Compound  Space group  Case  Method  Theoretical band gap Eg [eV]  lab value
Ni2ReSi  Fm-3m, #225  -  rSCAN  0.00  -
LiCuBr2  -  sheet  HSE06+D3(BJ)  4.06  -
AuGaSe2  P3m1  on the lattice of AuScSe2  r2SCAN  0.00  -
Zn3MgO4  Pm, #6  4 GPa  PBE+D3(BJ)  1.29  Zn3MgO4 (alloy, P63mc): band gap = 3.83 eV (film, optical absorption)